Q: What does HSE12+SOC give for the (11-20) surface of ordered In0.25Al0.75P0.5As0.5 (R3m) (6.0 Å thick film) (remark: doubtful: it includes the strain energy of another functional's geometry)?
A: The surface energy is 0.9 J/m2.

Task: estimate the DFT-r2SCAN result for a titanium substitutional on tellurium (4-fold site) in digallium pentatelluride (I4/m) (1 of 40 replaced).
Answer: substitution energy -0.5 eV

Q: What does PET-OMat-S+D3(BJ) (machine-learned potential) give for a copper substitutional on cadmium in ordered Cd0.25Zn0.75S0.5Se0.5 (Cm) (1 of 4 replaced)?
A: The substitution energy is 1.0 eV.

Q: What does DFT-HSE06 give for the (10-10) surface of titanium orthosilicate (P63mc) (4.8 Å thick film)?
A: The mean distance to the nearest neighbour is 1.640 Å, the distance between the film's outermost nuclei is 3.991 Å and the shortest distance between two atoms is 1.525 Å.

Task: estimate the DFT-HSE06 result for TaWGe (P-62m) (remark: doubtful: it includes the strain energy of another functional's geometry).
Answer: formation energy -0.2 eV/atom

Q: What does PET-MAD-S 1.6 (machine-learned potential) give for the (1 0 0) surface of PdAuSn6Sb2 (C2) (17.4 Å thick film) (remark: doubtful: the cells may differ in a second way, such as a distortion that only some of them made, so their differences needn't come from the stated change)?
A: The surface energy is 0.3 J/m2.

Q: What does PBEsol+D3(BJ) give for neutral antisite sulfur on the tellurium sublattice (site 3 of 3) in ordered GaTe0.375Se0.125S0.5 (P1) (supercell size: 32 atoms, reference: pure elements) (remark: doubtful: it includes the strain energy of another functional's geometry)?
A: The formation energy is -0.6 eV.

Q: What does DFT-r2SCAN give for the (0 1 0) surface of AgCuSnTe3 (P21/m) (6.4 Å thick film)?
A: The ionization potential is 5.0 eV.

Q: What does DFT-r2SCAN give for RuNiCu2 (R3m)?
A: The lowest optical phonon at the zone centre (negative if imaginary) is 88.47 cm⁻¹.

Q: What does DFT (LDA) give for a neutral Ba vacancy in Ba2LuBiO6 (Fm-3m) (30-atom cell, from the pure elements) (remark: doubtful: it includes the strain energy of another functional's geometry)?
A: The formation energy is 9.5 eV.

Task: estimate the DFT-r2SCAN result for the (11-20) surface of Co3Ni (R-3m) (6.1 Å thick film).
Answer: surface energy 2.6 J/m2

Q: What does DFT-r2SCAN give for a tin substitutional on aluminum in CuAlSSe (Cc) (1 of 10 replaced)?
A: The net spin moment of the cell is 1 μB and the largest spin moment on one atom is 0.156 μB.

Task: estimate the DFT-PBEsol result for KBiSSe (Cm).
Answer: lattice constant a 14.43 Å, lattice constant b 8.328 Å, lattice constant c 8.907 Å, density 5.296 g/cm³, mean distance to the nearest neighbour 2.943 Å and β of the conventional cell 122.7 °

Q: What does DFT-HSE06 give for neutral lithium in an interstitial position in Sc5AlN6 (Cmmm) (24-atom host supercell)?
A: The calculated widest gap near the Fermi level is 1.161 eV and the calculated gap between filled and empty levels is 0.000 eV.

Q: What does DFT-PBEsol give for SnSSe (R3m)?
A: The calculated widest gap near the Fermi level is 0.452 eV and the calculated gap between filled and empty levels is 0.452 eV.
Experiment gives SnSSe (alloy, P-3m1) a band gap of 1.59 eV (nanostructure, diffuse reflectance).

Q: What does DFT-PBEsol give for the (010) surface of Co2PtNi4 (Imm2) (5.2 Å film)?
A: The density of states within about 0.2 eV of the Fermi level is 1.416 states/eV per atom, the spin polarisation near the Fermi level is -71.32 % and the largest spin moment on one atom is 1.944 μB.

Q: What does PBEsol+DMFT give for a sheet of MnGeS4 (C2/m) (1 layer)?
A: The largest lasting moment of a d shell in the paramagnet is 2.994 μB and the largest instantaneous moment of a d shell is 3.249 μB.

Task: estimate the DFT-PBEsol result for a neutral vacancy on the oxygen sublattice (2-fold site) in a sheet of copper sulphate (24-atom host supercell) (remark: doubtful).
Answer: electron affinity 6.8 eV

Q: What does HSE12s give for an antimony substitutional on silicon (4-fold site) in Ca2Rh4AlSi3 (C222) (1 of 9 replaced)?
A: The density of states within about 0.4 eV of the Fermi level is 0.326 states/eV per atom.

Task: estimate the DFT-PBEsol result for a lithium substitutional on palladium in La2PdAgSb4 (P-4m2) (1 of 4 replaced).
Answer: density of states within about 0.4 eV of the Fermi level 0.470 states/eV per atom

Q: What does r²SCAN+D3(BJ) give for a strontium substitutional on barium (4-fold site) in Ba5As2 (C2/c) (5% Sr-doped)?
A: The density of states within about 0.4 eV of the Fermi level is 0.830 states/eV per atom.

Task: estimate the DFT-HSE06 result for neutral antisite arsenic on the antimony sublattice in ordered InP0.25As0.5Sb0.25 (I-4) (32-atom host supercell).
Answer: calculated widest gap near the Fermi level 0.390 eV and calculated gap between filled and empty levels 0.390 eV

Task: estimate the PET-OMat-S (machine-learned potential) result for neutral antisite carbon on the boron sublattice in rubidium tetracyanoborate (I41/a) (supercell size: 40 atoms, reference: pure elements).
Answer: formation energy 3.2 eV

Task: estimate the DFT-PBEsol result for Ti substituting for Sc in Sc2SnAs (R-3m) (1 in 14).
Answer: density of states within about 0.4 eV of the Fermi level 0.406 states/eV per atom